Task: estimate the PBEsol result for monoclinic ordered Cs0.75Rb0.25O (C2).
Answer: volume per atom 24.3 Å3/atom

Q: What does WC give for hexagonal niobium ruthenium silicide (NbRuSi) (P-6m2)?
A: The E_form is -0.58 eV atom⁻¹.

Q: What does optB86b-vdW give for tetragonal Li2BaSbP (I4mm) (remark: doubtful: it includes the strain energy of another functional's geometry)?
A: The E_form is -0.84 eV atom⁻¹.

Task: estimate the PBEsol result for tetragonal RuIrNiAl3 intermetallic (P4mm).
Answer: elastic tensor component C33 367.8 GPa, elastic tensor component C44 124.3 GPa, directionally averaged bare plasma frequency 4.593 eV, ω_p (basal plane) 4.870 eV, unscreened plasma frequency along c 3.984 eV and directionally averaged resistivity–mean free path product 15.08 10⁻¹⁶ Ω m²

Q: What does mBEEF give for cubic magnesium titanium fluoride (MgTiF6) (Fm-3m) (using the MgZrF6 cell parameters)?
A: The calculated E_g (direct) is 4.950 eV.

Q: What does SG4 give for cubic cesium rubidium phosphide (CsRb2P) (Fm-3m)?
A: The electron effective mass is 0.16 m₀.

Task: estimate the SCAN+rVV10 result for Si3Ge (Fm-3m) (remark: doubtful: the k-mesh, or the interpolation on it, may be too coarse).
Answer: DOS within ~0.2 eV of E_F 0.440 states/eV per atom and average electron speed at the Fermi level 15.29 10⁵ m/s

Task: estimate the AM05 result for trigonal Mg3Mn3Se4Te2 (P3m1) (using the Mg3Zn3Se4Te2 cell parameters).
Answer: net spin moment 1.24 Bohr magnetons per atom

Task: estimate the PBEsol+D3 result for monoclinic LiSO3F (C2/m) (+1.5% equibiaxial strain in (001)).
Answer: calculated electronic band gap 6.12 eV

Q: What does PET-OMat-S (machine-learned potential) give for monoclinic Cu4SnGeS6 (Cm) (+2% equibiaxial strain in (100))?
A: The strain energy per atom is 6.301 meV per atom and the mean in-plane stress σ_∥ (positive = tensile) is 2.532 GPa.

Q: What does GW (G0W0@HSE06) give for tetragonal barium scandium tantalum oxide (Ba2ScTaO6) (I4/mmm) (using the Ba2YTaO6 cell parameters)?
A: The calculated electronic band gap is 5.07 eV.
Experimentally, unstrained Ba2ScTaO6 (Fm-3m) has a band gap of 4.66 eV (powder, diffuse reflectance).

Q: What does PBEsol give for Pb4CdS3Se2 (I4mm)?
A: The E_form is -0.53 eV atom⁻¹.

Task: estimate the r2SCAN+D3(BJ) result for trigonal nickel selenide (NiSe2) (P-3m1) (+1.2% equibiaxial strain in (0001)).
Answer: a-axis lattice constant 3.584 angstrom, lattice parameter c 4.890 angstrom, volumetric mass density 6.614 g/cm³, average nearest-neighbour interatomic distance 2.392 angstrom, shortest center-to-vertex distance in the Ni coordination polyhedron 2.392 angstrom and maximum distance from Ni to its first-shell neighbors 2.392 angstrom
In experiments on unstrained NiSe2 (pyrite, Pa-3), the density is 6.72 g/cm³ (powder, 298 K, pycnometry).

Q: What does HSEsol give for LuY3Ag2 (P4/mmm)?
A: The calculated electronic band gap is 0.00 eV.

Task: estimate the HSEsol result for tetragonal AuAg2In intermetallic (P4/mmm).
Answer: calculated electronic band gap 0.00 eV

Task: estimate the MACE-MPA-0 (machine-learned potential) result for monoclinic Lu4Si3GeO14 (Pm).
Answer: E_form -3.26 eV atom⁻¹

Task: estimate the r2SCAN+rVV10 result for CaYNi2 (P4/mmm) (on the lattice of CaYPt2).
Answer: DOS within ~0.2 eV of E_F 0.592 states/eV per atom and average electron speed at the Fermi level 4.634 10⁵ m/s

Q: What does LDA give for ZnCd3Se4 (P-43m) (remark: doubtful: it includes the strain energy of another functional's geometry)?
A: The E_form is -0.55 eV atom⁻¹.

Task: estimate the PBEsol result for chalcopyrite CdSnSb2 (+2.4% equibiaxial strain in (100)) (remark: doubtful: differences from other cells or methods may come from unequal k-meshes, smearings or other settings; without LO-TO splitting).
Answer: maximum zone-center phonon frequency (no LO-TO splitting) 173 cm-1

Q: What does PBEsol give for cubic barium scandium iron oxide (Ba2ScFeO6) (Fm-3m) (remark: not the ground state)?
A: The volume per atom is 12.5 Å3/atom.

Task: estimate the HSE06 result for L12 AlCu3.
Answer: calculated electronic band gap 0.00 eV

Q: What does r2SCAN+D3(BJ) give for tetragonal PtZnC4N4 (P42/mcm) (remark: without LO-TO splitting)?
A: The maximum zone-center phonon frequency (no LO-TO splitting) is 2299 cm-1.

Task: estimate the SCAN+rVV10 result for monoclinic Mo3S2SeTe3 (Cm).
Answer: electron effective mass 0.58 m₀

Q: What does vdW-DF2 give for tetragonal Rb2RuClBr5 (I4mm)?
A: The volume per atom is 31.8 Å3/atom.